According to hybrid DFT (HSE06), Ge substituting for S (site 3 of 3) in Cu2CdSiS4 (space group Pmn21) (12.5% Ge) has a theoretical largest gap near EF of 0.709 eV and a theoretical electronic gap between occupied and empty levels of 0.697 eV. Measurements on undoped Cu2CdSiS4 (Pmn21) find an optical gap of 2.52 eV (at an unstated temperature, by diffuse reflectance spectroscopy).
At the TPSSh level, substitutional vanadium on the ruthenium site in Ba2LaRuO6 (space group R-3, No. 148) (1 in 4) (remark: not the ground state) shows a theoretical largest gap near EF of 1.497 eV, a theoretical electronic gap between occupied and empty levels of 1.497 eV, a net spin magnetisation per cell of 3 Bohr magnetons and a largest single-site spin moment (m_max) of 0.683 Bohr magnetons.
At the hybrid DFT (HSE06) level, ZnTe (space group P6422, No. 181) shows a theoretical largest gap near EF of 1.351 eV and a theoretical electronic gap between occupied and empty levels of 1.351 eV. In experiments on ZnTe (phase not stated), the band gap is 2.25 eV (direct, mainly room-temperature values).
According to r2SCAN+D3(BJ)-ATM, Cu2InAlO4 (space group Pmma) has a theoretical largest gap near EF of 1.280 eV and a theoretical electronic gap between occupied and empty levels of 1.280 eV.
At the DFT (PBEsol) level, KSO4 (space group P-1) shows a theoretical largest gap near EF of 3.903 eV and a theoretical electronic gap between occupied and empty levels of 3.903 eV.
According to r2SCAN+D3(BJ)-ATM, O_F (next to 8 F, 1 La, 1 Na and 2 Sr) in NaSrLaF6 (space group P3, No. 143) (16.7% O) has a theoretical largest gap near EF of 3.859 eV and a theoretical electronic gap between occupied and empty levels of 1.875 eV.
At the DFT (r2SCAN) level, V_Fr× (next to 6 Br) in ordered FrCl0.25Br0.75 (space group Pm-3m, No. 221) (32-atom cell) shows a theoretical largest gap near EF of 4.551 eV and a theoretical electronic gap between occupied and empty levels of 0.000 eV.
At the hybrid DFT (HSE06) level, a neutral Y vacancy in Ba3YSb3 (space group C2/c) (28-atom cell) shows a theoretical largest gap near EF of 0.832 eV and a theoretical electronic gap between occupied and empty levels of 0.000 eV.
At the hybrid DFT (HSE06) level, B_Be in BeZn3Te4 (space group P3m1, No. 156) (1 in 4) shows a theoretical largest gap near EF of 0.679 eV and a theoretical electronic gap between occupied and empty levels of 0.000 eV.
At the DFT (r2SCAN) level, Li_i× in YF3 (space group P-3c1, No. 165) (24-atom cell) shows a theoretical largest gap near EF of 8.178 eV and a theoretical electronic gap between occupied and empty levels of 0.000 eV.
At the hybrid DFT (HSE06) level, VGeO4 (space group I-4) (remark: doubtful) shows a theoretical largest gap near EF of 2.790 eV.
At the TASK level, V_O× (site 8 of 9) in La5LuO9 (space group P3m1, No. 156) (45-atom cell) shows a theoretical largest gap near EF of 3.949 eV and a theoretical electronic gap between occupied and empty levels of 0.655 eV.